We ran DFT-PBEsol on BaGe3Te4 in No. 6 and found that its heat of formation is -0.4 eV atom⁻¹.
We ran MS-B86bl on Na2ZrF6 in P-31m and found that its cell volume per atom is 15 Å³ per atom. Experimentally, Na2ZrF6 (P21/c) has a volume of 13.34 Å³/atom (diffraction).